Simulation summary

DFT-PBEsol gives K5LiSe3 [P-62m] (remark: without LO-TO splitting) a maximum zone-center phonon frequency (no LO-TO splitting) of 396 1/cm.
MACE-MPA-0 (machine-learned potential) gives TiCu [P3m1] an E$_{form}$ of 0.09 eV atom⁻¹. When TiCu (P4/nmm) is measured, the formation enthalpy is -19.2 kJ/mol, or -0.0995 eV/atom (powder, high-temperature calorimetry).
DFT (LDA) gives Mo2SSe2Te [P3m1] an average electron effective mass of 0.69 m0.
optB88-vdW predicts that cubic TaIr$_3$ [Pm$\bar{3}$m] (lattice fixed to that of FeIr$_3$) has a compression modulus of 461 GPa.